DFT results

- Zr6Fe7 (R-3m): DFT (PBEsol) formation energy -0.21 eV/atom
- Mg-Pt compound Mg2Pt (I4/mcm): DFT-LDA (remark: doubtful: it includes the strain energy of another functional's geometry) formation energy -0.71 eV/atom; vs observed: formation enthalpy -195.6 kJ/mol (powder, 298 K, solution calorimetry in tin)
- GaAlNSb (Cc): DFT (r2SCAN) formation energy -0.34 eV/atom
- Hg3Zn2Se2Te3 (Cm): GAM (remark: doubtful: it includes the strain energy of another functional's geometry) formation energy -0.13 eV/atom
- Sr-Pd-Cu-Zn compound Sr2Pd3CuZn4 (P-4m2): hybrid DFT (HSE06) formation energy -0.52 eV/atom
- magnesium metatitanate (P-1): MACE-MPA-0 (machine-learned potential) formation energy -3.04 eV/atom; vs observed: MgTiO3 (R-3): formation enthalpy -1570 kJ/mol (298 K, Kubaschewski's thermochemical tables)
- Ru-Pt-Ni-Al compound Ru2PtNiAl4 (P4/mmm): rev-vdW-DF2 (remark: doubtful: it includes the strain energy of another functional's geometry) formation energy -0.79 eV/atom
- IrRuPt8Ni2Si8 (Pm): DFT (PBEsol) formation energy -0.62 eV/atom
- SrFeO6I (P312): hybrid DFT (HSE06) (remark: not the ground state) formation energy -1.43 eV/atom
- Fe-Co-Pt compound Fe3Co2Pt (P-3m1): SevenNet-l3i5 (machine-learned potential) formation energy -0.17 eV/atom
- Zr-Sn compound Zr2Sn (P4/nmm): hybrid DFT (HSE06) (remark: doubtful: it includes the strain energy of another functional's geometry) formation energy -0.53 eV/atom
- η-AuSn4 (Ccce): optB88-vdW (remark: doubtful: it includes the strain energy of another functional's geometry) formation energy 0.02 eV/atom; vs observed: AuSn4 (Aea2): formation enthalpy -39.5 kJ/mol, or -0.08188 eV/atom (solution calorimetry)
- strontium selenate (I4_1/a): DFT (r2SCAN) formation energy -1.87 eV/atom; vs observed: SrSeO4 (P21/c): formation enthalpy -1143 kJ/mol (298 K)
- Mn-Fe-Co-Ni compound MnFeCoNi (P3m1): DFT (r2SCAN) (remark: doubtful) formation energy 0.10 eV/atom
- Ga3Al2N3As2 (R3m): DFT (PBEsol) formation energy -0.35 eV/atom
- LaSbP2 (Cm): PBEsol+D3(BJ) (remark: doubtful: it includes the strain energy of another functional's geometry) formation energy -0.74 eV/atom